Calculated properties

| Formula | Symmetry | System | Functional | Result | observed |
|---|---|---|---|---|---|
| Ag7 Ga2 | P3̄m1, trigonal | - | r2SCAN | near-Fermi-level density of states (DOS, window half-width ≈ 0.2 eV) 0.264 states/eV per atom | - |
| Pd1 Pt6 | R3̄m, rhombohedral | - | PBEsol | near-Fermi-level density of states (DOS, window half-width ≈ 0.2 eV) 0.942 states/eV per atom | - |
| MnAs | P63/mmc | - | LDA (VWN) | near-Fermi-level density of states (DOS, window half-width ≈ 0.2 eV) 0.835 states/eV per atom; average v_F 3.168 10⁵ m/s; spin polarization near E_F -20.11 %; max. atomic spin moment m_s 2.299 μB | ordered moment 3.3 μB (for Mn, at 4 K, by neutron diffraction) |
| Ag1 C1 Ni2 Ru1 | P4/mmm, tetragonal | - | r2SCAN | near-Fermi-level density of states (DOS, window half-width ≈ 0.2 eV) 1.076 states/eV per atom; Voigt–Reuss–Hill shear modulus 85.34 GPa; Young's modulus (Voigt–Reuss–Hill average) 226.9 GPa; stiffness matrix element C11 334.0 GPa; stiffness matrix element C12 166.5 GPa; stiffness matrix element C13 128.2 GPa | - |
| MoRu6Co | Cmm2 | +1.6% uniaxial strain along [010] | PBEsol | near-Fermi-level density of states (DOS, window half-width ≈ 0.2 eV) 0.987 states/eV per atom; ΔE vs. the undeformed cell 5.387 meV/atom; longitudinal stress in uniaxial tension (+) or compression (−) 8.204 GPa | - |
| Ta3Ti4 | I4/mmm | - | MVS | near-Fermi-level density of states (DOS, window half-width ≈ 0.2 eV) 1.819 states/eV per atom | - |
| Al2 Mo4 Nb3 | P3̄m1, trigonal | - | TASK | near-Fermi-level density of states (DOS, window half-width ≈ 0.2 eV) 0.545 states/eV per atom | - |
| B2 Co4 Nb1 | Cmmm, orthorhombic | non-spin-polarized | BEEF-vdW | near-Fermi-level density of states (DOS, window half-width ≈ 0.2 eV) 1.254 states/eV per atom | - |